Computed values

SCAN run on Al4AsSb3 (No. 121) finished: lowest optical phonon at the zone centre (negative if imaginary) = 75.41 cm⁻¹
PBE+D3(BJ) run on W4Se7S (No. 8) finished: shortest distance from Se to its first shell of neighbours = 2.531 Å, longest distance from Se to its first shell of neighbours = 2.543 Å
DFT (r2SCAN) run on Pb2HfTiO6 (No. 87) finished: volume = 13 Å³ per atom
DFT (PBE) run on cubic perovskite BiAlO3 (Pm-3m) finished: calculated band gap = 1.6 eV
DFT (r2SCAN) run on K4CrPtF12 (No. 166), +1.5% equibiaxial strain in (0001), other strain components zero finished: largest spin moment on one atom = 1.651 μB, energy relative to the unstrained cell = 1.068 meV/atom, mean in-plane stress, positive in tension = 0.701 GPa
vdW-DF-cx run on Au3Bi3In2Sn (P3m1) finished: formation energy = 0.0 eV per atom
PBE+rVV10L run on Zn2SeTe (P3m1) finished: shear modulus (Hill average) = 23.11 GPa, Young's modulus (Hill average) = 60.29 GPa, elastic constant C11 = 83.95 GPa, elastic constant C12 = 38.45 GPa, elastic constant C13 = 29.25 GPa
rev-vdW-DF2 run on Mo4STe7 (No. 6) finished: shortest distance from Te to its first shell of neighbours = 2.719 Å, longest distance from Te to its first shell of neighbours = 2.755 Å
DFT (PBE) run on ReTe2 (Pa-3) finished: density of states within about 0.4 eV of the Fermi level = 0.928 states/eV per atom, spin polarisation near the Fermi level = -33.40 %, largest spin moment on one atom = 0.509 μB
DFT (PBE) run on Cd4SSeTe2 (No. 6), under 1 GPa (remark: doubtful: the gap is so narrow that the bands may be crossed or inverted) finished: calculated band gap = 0.1 eV
RPBE run on PbSi7C8 (P3m1), at 12 GPa finished: calculated band gap = 0.0 eV
hybrid DFT (HSE06) run on PbZrO3 (lead(II) zirconate) (No. 62) finished: calculated smallest direct gap = 3.747 eV
DFT (PBEsol) run on NaLi2F3 (No. 71), under 1.5 GPa finished: calculated band gap = 7.6 eV
DFT (PBE) run on L10 FePd (P4/mmm) finished: density of states within about 0.2 eV of the Fermi level = 0.693 states/eV per atom, mean Fermi velocity = 4.563 10⁵ m/s, spin polarisation near the Fermi level = -59.19 %, largest spin moment on one atom = 2.962 μB, Drude plasma energy (mean over directions) = 6.413 eV, Drude plasma energy (in the basal plane) = 6.473 eV; vs lab value: ordered moment = 3.01 μB (for Fe, extrapolated from room temperature to 0 K, by neutron diffraction)
DFT (PBE) run on Ba2SnTiO6 (Fm-3m) finished: electron effective mass = 0.47 electron masses
MEAM (force field) run on rock-salt titanium(IV) carbide (No. 225), ε_biax = +2% in the (111) plane finished: energy relative to the unstrained cell = 11.60 meV/atom, mean in-plane stress, positive in tension = 8.337 GPa